DFT results

crystal, symmetry, case, functional, remark, result, measured
SiO2, I4_1/amd, "(100) surface plane, 7.0 Å film", r2SCAN+rVV10, -, computed smallest valence-to-conduction band gap at the same k-point 5.442 eV, "bulk SiO2 (P42/mnm): optical gap 8.75 eV (single crystal, 290 K, optical absorption threshold)"
Ba3SiO5, I4/mcm, -, SevenNet-0 (machine-learned potential), -, average volume per atom 17.3 Å3/atom, volume 16.62 Å³/atom (diffraction)
TaNbC2, R-3m, "V substituting for Nb, 1 in 7", rev-vdW-DF2, -, mean density of states in a window of roughly ±0.4 eV centred on E_F 0.340 states/eV per atom, -
VNiSi, F-43m, "neutral Ni-on-V antisite, 24-atom cell", PBE, -, mean radial displacement of the defect's first coordination shell (positive outward) 0.098 Å; maximum change in position of a host atom 0.098 Å, -
TaNbAsP, Imm2, "(010) surface, 3.4 Å film", r²SCAN, doubtful: it includes the strain energy of another functional's geometry, surface energy σ 1.87 J m-2, -
gamma-GaSe, R3m, "neutral Ga vacancy (site 2 of 2), 28-atom cell, Ga-rich", MACE-MPA-0+D3(BJ) (machine-learned potential), -, formation energy E_f 2.31 eV, -
chalcopyrite ZnSiAs2, -, -, r²SCAN, -, average volume per atom 21.5 Å3/atom, -
W2MoTe2S2Se2, -, sheet, Stillinger-Weber (force field), -, E_mix (reference: W2MoS4Se2 and W2MoTe4Se2 sheets of the same type) 34.65 meV/atom, -
Ru3Rh, Cmcm, "(001) surface plane, 6.5 Å film", PBEsol, -, computed E_g 0.00 eV, -
ZnBi2O6, Pmn21, -, HSE03, -, computed E_g 0.68 eV, ZnBi2O6 (P42/mnm): optical gap 1.53 eV (diffuse reflectance)
tetragonal ZrO2, -, "(100) surface plane, 9.0 Å film", HSE06@PBE, -, computed E_g 4.85 eV, "bulk ZrO2 (tetragonal, P42/nmc): band gap 5.8 eV"
TiGe2O6, C2, "(001) surface plane, 5.8 Å film", LAK, doubtful: it includes the strain energy of another functional's geometry, surface energy σ 1.62 J m-2, -
SrCaPBr, P4/mmm, -, PET-OMAD-S+D3(BJ) (machine-learned potential), -, bulk modulus B 52 GPa, -
Al7InN8, P3m1, -, PBE, -, computed E_g 3.04 eV, -
Hf2ZrTiSe8, P-3m1, -, r2SCAN+D3(BJ), -, mean density of states in a window of roughly ±0.4 eV centred on E_F 0.115 states/eV per atom, -
WTe2, -, "Sb substituting for Te in a sheet, under +1% of biaxial strain in its plane, 12.5% Sb", HSE06, doubtful, electron affinity χ 4.71 eV, -
bcc V, -, -, MEAM (force field), -, average volume per atom 13.9 Å3/atom, "volume 13.85 Å³/atom (300 K, diffraction)"
Th3Ge2, P4/mbm, "(101) surface plane, 7.3 Å film", r²SCAN, -, average nearest-neighbour interatomic distance 2.899 Å; geometric slab thickness excluding atomic radii 6.186 Å; minimum nearest-neighbour distance 2.581 Å, -
TiRuO4, Cmmm, "(100) surface plane, 9.7 Å film", PBEsol, -, average nearest-neighbour interatomic distance 1.901 Å; geometric slab thickness excluding atomic radii 8.899 Å; minimum nearest-neighbour distance 1.824 Å, -
InAl2N3, Cm, "O substituting for N (site 2 of 6), 1 in 18", r2SCAN+D3(BJ), doubtful: it includes the strain energy of another functional's geometry, substitution energy E_sub -1.54 eV, -
B2 TiRu, Pm-3m, "(110) surface, 8.6 Å film", vdW-DF-cx, -, workfunction 4.70 eV, -
LaLuAl2O6, I-42m, -, SevenNet-l3i5 (machine-learned potential), -, average volume per atom 10.6 Å3/atom, -
GeSi4C4Sn, P3m1, "neutral C monovacancy (site 1 of 4), 30-atom cell", r2SCAN+rVV10, -, mean density of states in a window of roughly ±0.4 eV centred on E_F 0.140 states/eV per atom, -
TaVP2, C2, -, PET-OMat-S (machine-learned potential), -, formation energy per atom -0.82 eV/atom, -
InScN2, P3m1, "(11-20) surface plane, 5.3 Å film", PET-OMAD-S (machine-learned potential), -, surface energy σ 1.55 J m-2, -
Ba2TaSnO6, P4/mmm, "Ta-site Bi, 1 in 4", PET-OMAD-S (machine-learned potential), -, substitution energy E_sub 3.74 eV, -
demicheleite-(I) (BiSI), -, "(010) surface plane, 6.2 Å film", PBE+D3, -, ionization potential 5.25 eV, BiSI (Pnma): ionisation energy 6.1 eV (approximate; BiOI contamination observed on sample surface)
NbWReS6, Cm, "two-dimensional structure, 2 layers", PBE+D3(BJ), -, cleavage energy 0.56 J m-2, -
Zn2CdSb2P4, P-42m, "Cd-site Ga, 1 in 4", PBE, -, length of lattice vector a 6.011 Å; c-axis lattice parameter 6.212 Å; average bond length at the dopant site (4 nearest neighbors) 2.542 Å; ΔV/V (per-atom volumes) -0.284 %, -
ZrTiPt2Te8, P2/m, "Bi substituting for Te (site 2 of 4), 12.5% Bi", rev-vdW-DF2, -, mean density of states in a window of roughly ±0.4 eV centred on E_F 0.499 states/eV per atom, -
GeBiSbSe4, R3m, "two-dimensional structure, 2 layers", LDA, -, cleavage energy 0.37 J m-2, -
Sn2GeSi, R3m, "(11-20) surface plane, 8.6 Å film, hydrogen-capped", r2SCAN+D3(BJ), doubtful: it includes the strain energy of another functional's geometry, surface formation energy with respect to the bulk and H2 molecules 0.470 J m-2, -